Calculated properties

## InF3 (R-3c, No. 167)
PET-OMAD-S (machine-learned potential) results
V/N: 15.3 Å3/atom
experimental value: volume 15.19 Å³/atom (diffraction)

## Ta2Nb5N7 (C2/m)
DFT-PBEsol results
V/N: 10.5 Å3/atom

## rock-salt GdAs
r2SCAN+D3(BJ) results
V/N: 25.0 Å3/atom
experimental value: volume 25.08 Å³/atom (diffraction)

## ordered MnP0.5As0.5 (Pmc21, No. 26)
DFT-PBE results
V/N: 13.1 Å3/atom

## W2MoGe3Si3 (I4mm)
DFT (r2SCAN) results
V/N: 14.2 Å3/atom

## Cd2SeTe (P3m1), +1.6% biaxial strain in the (0001) plane
PBE+D3(BJ) results
V/N: 32.3 Å3/atom

## Au2AgSn (Amm2, No. 38)
DFT (r2SCAN) results
V/N: 19.1 Å3/atom

## PtFe (Pm-3m, No. 221), pressurized to 7.5 GPa
SCAN results
V/N: 13.3 Å3/atom
experimental value: PtFe (P4/mmm) at ambient pressure: volume 13.80 Å³/atom (diffraction)